DFT results

monoclinic Ca-Cu-Sn compound CaCu₂Sn₂ (space group #12) by BLYP -> volume 23.2 Å³ per atom
triclinic hafnium gold chloride HfAuCl₆ (space group #2) by r2SCAN+D3(BJ) -> volume 24.9 Å³ per atom
orthorhombic barium zirconium trisulfide (space group #65) by DFT (r2SCAN) -> volume 25.6 Å³ per atom
rhombohedral Sn₃TeSe₅ (space group #146), biaxial ε_∥ = -0.75%, (0001) plane by rVV10 -> volume 28.0 Å³ per atom
cubic Ba₂InPO₆ (space group #225), biaxial ε_∥ = +0.75%, (001) plane by PET-OMat-S (machine-learned potential) -> volume 13.0 Å³ per atom
tetragonal V-Ta-Pt compound VTa₅Pt₂ (space group #115) by LAK -> volume 17.3 Å³ per atom
orthorhombic Mo₃Ge₂Si₄ (space group #21) by SevenNet-l3i5 (machine-learned potential) -> volume 14.3 Å³ per atom
tetragonal strontium titanium trioxide by rigid-ion Morse (force field) (remark: doubtful) -> volume 12.1 Å³ per atom [experiment: volume = 11.84 Å³/atom (diffraction)]
hexagonal Ta-Rh-Al compound Ta₂RhAl₃ (space group #194) by DFT (r2SCAN) -> volume 15.2 Å³ per atom
orthorhombic Sr-Rh-Zn compound SrRhZn (space group #74) by DFT (PBEsol) -> volume 19.0 Å³ per atom
tetragonal manganese zinc telluride MnZn₃Te₄ (space group #111), biaxial ε_∥ = -0.8%, (110) plane by DFT (PBEsol) -> volume 28.0 Å³ per atom
rhombohedral Rh-Cu compound Rh₂Cu₃ (space group #166) by PET-MAD-S 1.6 (machine-learned potential) -> volume 12.6 Å³ per atom
tetragonal Ta-W compound Ta₂W (space group #139) by mBEEF -> volume 16.6 Å³ per atom
orthorhombic Zn₃Hg₃SeTe₅ (space group #25) by DFT (PBEsol) -> volume 30.1 Å³ per atom
tetragonal Ni-Sn compound NiSn₄ (space group #139) by optB88-vdW -> volume 24.5 Å³ per atom
CuAu-ordered Ga₀.₅Al₀.₅N by PBEsol+D3(BJ) -> volume 10.8 Å³ per atom